First-principles data

Within r2SCAN meta-GGA, the triclinic Ca2V2O7(110) surface (P-1) is found to have a surface energy of 0.57 J m⁻².
Within r2SCAN meta-GGA, the monoclinic Sc2PtGe(100) surface (P21/m) (remark: on (100), C next to Sc, H to Pt and Sc) is found to have a dissociation barrier of adsorbed CH4 (r2SCAN) of 0.77 eV, a r2SCAN CH4(g) dissociative chemisorption barrier of 0.58 eV, a r2SCAN dissociative adsorption energy of CH4 (adjacent fragments) of -0.32 eV and a r2SCAN transition-state energy for CH4 dissociation of 0.58 eV.
Within r2SCAN meta-GGA, monoclinic Ba7MgMn4Fe4O24 (Cm) is found to have a computed E_gap of 0.00 eV.
Within r2SCAN meta-GGA, a neutral Se vacancy defect (VSe) in tetragonal CaSnSe2 (P4/mmm) is found to have a change in net magnetic moment per vacancy of 0.00 μB.
rhombohedral Ba3ZnO4 (R-3c) was studied in HSE06 hybrid DFT, where its average volume per atom equals 18.6 Å³/atom.
the orthorhombic ZrTi3N4(201) surface (Cmmm) was studied in r²SCAN+rVV10, where its vacuum work function equals 2.58 eV.
Within r²SCAN+U, rhombohedral CaSn(BO3)2 (R-3) is found to have a density of 4.17 g/cc and a decomposition energy ΔEd (compound minus competing phases) of -16 meV atom⁻¹. Experiment gives it a density of 4.2 g/cm³ (nordenskioldine, dolomite type, measured specific gravity).
Ga on Si's site in KSi2P3 (C2/c) was studied in the study of a defect (r²SCAN, against HSE06's band edges), where its ΔEf of the defect at midgap under optimal growth conditions for its formation equals 0.49 eV.
triclinic RuSi4P4 (P1) was studied in HSE06 hybrid DFT, where its computed E_gap equals 2.22 eV. When RuSi4P4 (P1) is measured, the optical gap is 1.9 eV (at an unstated temperature, by diffuse reflectance).
The (102) surface of CuAlSnSe4 (I-4) was studied in r²SCAN+rVV10 (remark: may be polar), where its surface energy equals 0.68 J m⁻².
tetragonal Sc2NiAg (P4/mmm) was studied in r2SCAN meta-GGA, where its net magnetic moment μ equals 0.00 μ_B/atom.
A Pt atom occupying a Ti lattice site (PtTi) in tetragonal BaSr3Ti4O12 (I4mm) was studied in r²SCAN, against HSE06's band edges, where its donor energy level below the bottom of the conduction band equals 2.54 eV, its acceptor ionization energy ΔEA from the valence band edge equals 3.22 eV, its depth of the defect's deepest level from the nearer band edge equals 0.80 eV, its defect-related photoluminescence (PL) peak energy equals 1.93 eV and its classical energy barrier to non-radiative capture at the defect equals 1.51 eV.